DFT results

GeSiO4 (space group No. 20) by HSE → volume 15.1 A^3/atom
Rb2Ag2SeTe (space group No. 187) by MACE-MPA-0 (machine-learned potential) → volume 33.9 A^3/atom
L10 AuCu (space group No. 123), +1% uniaxial strain along [100] by rMS-RPBEl → volume 14.4 A^3/atom; vs lab value: unstrained AuCu (P4/mmm): volume 14.39 Å³/atom (diffraction)
YIn2AlN4 (space group Pm) by GGA-PBEsol → volume 14.6 A^3/atom
Y6InBiO2 (space group No. 225) by HSE → volume 21.8 A^3/atom
Cd3Nd (space group No. 225) by r²SCAN (remark: not the ground state) → volume 24.4 A^3/atom
BaCa2P2 (space group No. 164), +3% uniaxial strain along [11-20] by rev-vdW-DF2 → volume 31.2 A^3/atom
In2PSb (space group No. 26) by r²SCAN → volume 30.2 A^3/atom